DFT results

Ge2H8N2 (space group P21/c, monoclinic), under 2 GPa by GW (G₀W₀@HSE06) -> calculated minimum direct energy gap 5.297 eV
CuAgAsO3 (space group Pc) by HSE12s+SOC -> calculated minimum direct energy gap 2.361 eV
AgCNS (space group C2/c, monoclinic), under biaxial strain of -1.5% in the (100) plane by LC-ωPBE -> calculated minimum direct energy gap 8.871 eV
Ge2H6O2S (space group Cmcm, orthorhombic), -1.5% uniaxial deformation along [010] by HSE06+D3 -> calculated minimum direct energy gap 4.318 eV, hole eff. mass (directional harmonic avg.) 1.552 m_0
Ba3GeTe4 (space group P4/mmm, tetragonal) by DFT (PBEsol) -> calculated minimum direct energy gap 1.203 eV
Rb2TlPO4 (space group Imm2, orthorhombic), lattice fixed to that of K2TlPO4 by hybrid DFT (HSE06) -> calculated minimum direct energy gap 5.351 eV, median of the energy distribution of optical transitions 11.91 eV
Ga2Al2B3As7 (space group R3m, rhombohedral) by DFT (r2SCAN) -> calculated minimum direct energy gap 0.388 eV
zircon-type HfSiO4, +1% axial strain along [001] at fixed cross-section by hybrid DFT (HSE06) -> calculated minimum direct energy gap 7.604 eV, elastic strain energy 1.501 meV per atom, uniaxial stress (+ tensile, − compressive) 4.960 GPa
Cu2InBTe4 (space group I-4, tetragonal) by TASK -> calculated minimum direct energy gap 1.391 eV
BeCu2GeSe4 (space group I-4) by TASK -> calculated minimum direct energy gap 1.132 eV
Al2NbVO8 (space group Pmma, orthorhombic), under biaxial strain of +2.4% in the (001) plane by TASK -> calculated minimum direct energy gap 3.722 eV
CuAu-ordered InGaP2 (space group P-4m2), +2.4% biaxial strain in the (001) plane, other dimensions held by DFT-LDA -> calculated minimum direct energy gap 0.510 eV [measured: unstrained Ga0.5In0.5P (alloy, F-43m): band gap = 1.98 eV]
GaCl3 (space group P-1, triclinic) by HSE06+D3 -> calculated minimum direct energy gap 5.835 eV, median of the energy distribution of optical transitions 11.13 eV
CaIn2As2 (space group P63/mmc, hexagonal) by HSE03 -> calculated minimum direct energy gap 0.338 eV
SnC2N2Se2 (space group P-1, triclinic), under 1 GPa by GW (G₀W₀@r²SCAN) -> calculated minimum direct energy gap 3.433 eV
BeMg2SeTe2 (space group Imm2, orthorhombic), under biaxial strain of -2.4% in the (010) plane by hybrid DFT (HSE06) -> calculated minimum direct energy gap 2.229 eV, median of the energy distribution of optical transitions 6.328 eV, elastic strain energy 7.987 meV per atom, avg. in-plane stress (+ = tension) -1.960 GPa
C4O2Se4 (space group P21/c, monoclinic) by DD-RSH-CAM+SOC -> calculated minimum direct energy gap 4.590 eV
Rb3NbO4 (space group I-42m, tetragonal) by DD-r²SCANH -> calculated minimum direct energy gap 6.799 eV
C4H4Cl2 (space group P-1, triclinic), under 4.5 GPa by sX-LDA -> calculated minimum direct energy gap 2.651 eV
C9H8BrNO (space group P-1, triclinic), under 8 GPa by r²SCAN+D3(BJ) -> calculated minimum direct energy gap 2.871 eV
IBr3 (space group P-1, triclinic), under 2 GPa by HLE17 -> calculated minimum direct energy gap 1.276 eV
C4H20B4Cl2N2O6 (space group P-1, triclinic) by r²SCAN+rVV10 -> calculated minimum direct energy gap 4.344 eV
C16H6S6 (space group C2/c, monoclinic), under 2 GPa by HSE06+D3(BJ) -> calculated minimum direct energy gap 2.257 eV, hole eff. mass (directional harmonic avg.) 0.999 m_0
SiO2 (space group P6222) by r²SCANh -> calculated minimum direct energy gap 7.311 eV [measured: SiO2 (P42/mnm): optical gap = 8.75 eV (single crystal, 290 K, optical absorption threshold)]
CO2 (space group P42/mnm, tetragonal), under 4 GPa by CAM-B3LYP -> calculated minimum direct energy gap 12.45 eV
ilmenite-type ZnSnO3, +1% uniaxial deformation along [0001] by DFT (PBEsol) -> calculated minimum direct energy gap 1.452 eV [measured: unstrained ZnSnO3 (R-3): band gap = 3.7 eV (powder, optical absorption)]
LaYScAlO6 (space group R3, rhombohedral) by hybrid DFT (HSE06) -> calculated minimum direct energy gap 6.052 eV
CoOF (space group P41212, tetragonal), up-up-down-down spin configuration by hybrid DFT (HSE06) (remark: doubtful) -> calculated minimum direct energy gap 1.903 eV
HfTiO4 (space group I-4m2, tetragonal) by DFT (r2SCAN) -> calculated minimum direct energy gap 2.949 eV
In2Si2O7 (space group C2/m, monoclinic), under 10 GPa by DFT (PBEsol) -> calculated minimum direct energy gap 3.254 eV
CsBrCl2 (space group P63/mmc), +3% biaxial strain in the (0001) plane by hybrid DFT (HSE06) -> calculated minimum direct energy gap 4.042 eV
TlSbF6 (space group R-3, rhombohedral), lattice fixed to that of TlUF6 by hybrid DFT (HSE06) -> calculated minimum direct energy gap 5.767 eV, hole eff. mass (directional harmonic avg.) 3.133 m_0